compound	symmetry	functional	mean atomic volume [Å3/atom]	measured
Li2CrF6	P21/c	r2SCAN+U	10	volume 10.38 Å³/atom (diffraction)
Ti5GeSi2	Cmcm	DFT (PBE)	16	-